[GGA-PBEsol] Sn5SSe2Te2 in R3m, on the lattice of Ge5SSe2Te2: electronic DOS in a window of about ±0.2 eV centered on the Fermi energy = 0.122 states/eV per atom
[r²SCAN] CaIrSn in P4/nmm, at 1.5 GPa: cell volume per atom = 23 A^3/atom
[HSE] Sc₂SSe₂ in No. 71: theoretical minimum direct energy gap = 1.915 eV
[r²SCAN] Ga₂InP₃ in No. 36, biaxially strained by +1.2% in the (100) plane: first-shell P bond distance (max.) = 2.574 Å, lattice strain perpendicular to the (100) planes = -0.660 %
[r2SCAN+rVV10] CdGe2Cl6 in C2/m: mean distance d_avg of the 3 nearest atoms from the Cl site = 2.708 Å
[WC] HfSiO₄ in No. 141: cell volume per atom = 11 A^3/atom; vs measured: volume 10.73 Å³/atom (diffraction)
[HSE] Ga₃P₂Bi in No. 156, with the lattice vectors of Ga₃P₂Sb: theoretical energy band gap = 0.0 eV
[r²SCAN] K₃CsH₄S₄ in No. 160: low-frequency dielectric constant = 7
[GGA-PBEsol] ordered AlP₀.₅As₀.₅ in No. 115, biaxially strained by -3% in the (110) plane: cell volume per atom = 21 A^3/atom
[GGA-PBEsol] Ga5BN6 in P3m1: directionally averaged hole effective mass (harmonic mean) = 0.495 m_e, Hill shear modulus = 42.47 GPa, VRH-averaged elastic modulus E = 119.1 GPa, elastic stiffness c11 = 248.6 GPa, elastic stiffness c12 = 236.6 GPa
[HSE] NiCo₃NbTa in No. 160: electronic DOS in a window of about ±0.2 eV centered on the Fermi energy = 0.614 states/eV per atom
[HSE] Zr2Si in P63/mmc (remark: doubtful: it includes the strain energy of another functional's geometry): ΔE_f = -0.7 eV/atom; vs measured: Zr2Si (I4/mcm): formation enthalpy -210 kJ/mol (298 K)
[LDA] BiInK₂Br₆ in No. 146: directionally averaged hole effective mass (harmonic mean) = 0.298 m_e
[r2SCAN+SOC] ordered Hf₀.₇₅Ti₀.₂₅C in No. 139: theoretical energy band gap = 0.0 eV
[GFN1-xTB (tight binding)] In5P2As3 in C2 (remark: without LO-TO splitting): highest phonon wavenumber at q = 0 (without LO–TO splitting) = 335 1/cm
[r2SCAN+D3(BJ)] Ga₄InAsSb₄ in No. 160 (remark: doubtful: it includes the strain energy of another functional's geometry): ΔE_f = -0.2 eV/atom